BaMgF4 (Cmc21): theory against experiment

Poisson's ratio: calculated: GGA-PBEsol 0.282; HSE 0.28; GGA-PBE 0.287; RPBE 0.29; HSEsol 0.274; BLYP 0.289; r²SCAN 0.26; LDA 0.272; BEEF-vdW 0.286; LAK 0.26; PBE0 0.279; optB86b-vdW 0.271; optB88-vdW 0.271; AM05 0.284 | lab: 0.269 (orthorhombic, 293 K, Hill average of single-crystal constants, ultrasonic pulse)
Band gap: calculated: PBE0 9.93 eV; GW (G0W0@r2SCAN) 11.59 eV; HSE 9.31 eV; revTPSS 7.28 eV; GGA-PBEsol 6.99 eV; LDA 6.65 eV; BLYP 6.78 eV; BEEF-vdW 7.00 eV; AM05 7.03 eV; RPBE 6.80 eV; rev-vdW-DF2 6.98 eV; r²SCAN 8.00 eV; GGA-PBE 6.85 eV; optB86b-vdW 7.10 eV | lab: 9.5 eV (optical gap, absorption onset from transmission and excitation spectra)
Debye temperature: calculated: r²SCAN 372 K | lab: 367.4 K (orthorhombic, 293 K, from elastic constants, from room-temperature elastic constants, Hill average, ultrasonic pulse)